Simulation summary

Task: estimate the PET-MAD-S 1.6 (machine-learned potential) result for Ba7As3N2 in I4/mmm, #139.
Answer: V/N 32.4 Å3/atom

Q: What does DFT (r2SCAN) give for Ti3Ag3Pd2 in R-3m, #166?
A: The V/N is 16.4 Å3/atom.

Q: What does DFT (r2SCAN) give for Ta2Nb2MoP5 in P-6m2, #187?
A: The V/N is 15.6 Å3/atom.

Task: estimate the HSE06+D3 result for Hf3Br2Cl4 in P3m1.
Answer: V/N 22.4 Å3/atom

Task: estimate the PET-OMat-S (machine-learned potential) result for niobium monoxide (NbO) in P4/nmm, #129.
Answer: V/N 11.8 Å3/atom
In the lab, NbO (Pm-3m) shows a volume of 12.44 Å³/atom (diffraction).

Q: What does r2SCAN+rVV10 give for Ta2MoS4Se2 in P-6m2 (+1.5% biaxial strain in the (0001) plane)?
A: The V/N is 21.0 Å3/atom.

Task: estimate the DFT (r2SCAN) result for CdZn2O3 in P3m1 (+2.25% biaxial strain in the (10-10) plane).
Answer: V/N 13.5 Å3/atom

Q: What does DFT (r2SCAN) give for Ga4BAs4Sb in R3m, #160?
A: The V/N is 22.2 Å3/atom.

Task: estimate the TM result for Au3AgSn3 in Cm, #8 (+1% (100) biaxial strain).
Answer: V/N 21.6 Å3/atom

Task: estimate the DFT (LDA) result for Y4C3 in I-43d (at 1.5 GPa).
Answer: V/N 16.0 Å3/atom

Task: estimate the rev-vdW-DF2 result for SnAsSe in Pnna, #52.
Answer: V/N 29.1 Å3/atom

Q: What does PET-OMAD-S (machine-learned potential) give for Li2TlCl5 in I4mm, #107?
A: The V/N is 37.4 Å3/atom.

Task: estimate the DFT (PBEsol) result for Rb2FeF5 in P4/mmm, #123 (uniaxial strain ∥ [001]: +3%).
Answer: V/N 19.1 Å3/atom
As measured, unstrained Rb2FeF5 (Pnma) has a volume of 16.48 Å³/atom (diffraction).

Task: estimate the DFT (PBEsol) result for FeCoZn in P3m1, #156.
Answer: V/N 11.3 Å3/atom

Task: estimate the EAM (force field) result for FeCoPtNi in P2/m, #10.
Answer: V/N 11.6 Å3/atom

Q: What does DFT (PBEsol) give for Fe3As in Pm-3n, #223?
A: The V/N is 11.6 Å3/atom.

Task: estimate the DFT (PBEsol) result for ScAuCd in P4/mmm, #123.
Answer: V/N 19.0 Å3/atom

Task: estimate the HSE06+D3 result for hafnium dichloride (HfCl2) in Fmm2, #42.
Answer: V/N 21.0 Å3/atom

Task: estimate the DFT (PBEsol) result for Sr3Ca3As4Sb2 in P-62m, #189.
Answer: V/N 29.9 Å3/atom

Task: estimate the DFT (PBEsol) result for Sc2Ag5 in I4/mmm.
Answer: V/N 18.4 Å3/atom

Q: What does DFT (r2SCAN) give for BaLaS2Br in P4/nmm, #129?
A: The V/N is 30.2 Å3/atom.

Q: What does DFT (PBEsol) give for Ir3AgCu4 in Cm (-1% biaxial strain in the (001) plane)?
A: The V/N is 13.1 Å3/atom.

Q: What does DFT (r2SCAN) give for GaSn in P-6m2, #187?
A: The V/N is 23.1 Å3/atom.

Task: estimate the DFT (PBEsol) result for PdFe4Co4Ni in P4mm, #99.
Answer: V/N 11.3 Å3/atom

Task: estimate the DFT (PBEsol) result for Pt4S in P-421c, #114.
Answer: V/N 14.9 Å3/atom

Q: What does OFR2 give for wurtzite cadmium selenide in P63mc, #186 (uniaxial strain ∥ [1-100]: +2.4%)?
A: The V/N is 28.4 Å3/atom.
Experiment gives unstrained CdSe (P63mc) a volume of 28.05 Å³/atom (diffraction).

Task: estimate the MS1 result for magnesium boron nitride (Mg3BN3) in P4/mmm, #123 (uniaxial strain ∥ [001]: +1%).
Answer: V/N 10.8 Å3/atom
Experimentally, unstrained Mg3BN3 (P63/mmc) has a volume of 12.46 Å³/atom (diffraction).

Q: What does hybrid DFT (HSE06) give for Au9CuAg2 in Cmmm, #65?
A: The V/N is 17.1 Å3/atom.

Task: estimate the optB88-vdW result for Sn3Ge7Pb2 in Cm, #8.
Answer: V/N 30.2 Å3/atom

Q: What does DFT (LDA) give for L12 Fe3Ga in Pm-3m (spins parallel)?
A: The V/N is 11.2 Å3/atom.
In the lab, Fe3Ga (Pm-3m) shows a volume of 12.45 Å³/atom (diffraction).

Task: estimate the MS2 result for Rb3CoH6 in Fm-3m, #225 (-1.2% (111) biaxial strain).
Answer: V/N 15.3 Å3/atom

Task: estimate the DFT (r2SCAN) result for Mg3Be4S3Te4 in R3m.
Answer: V/N 23.0 Å3/atom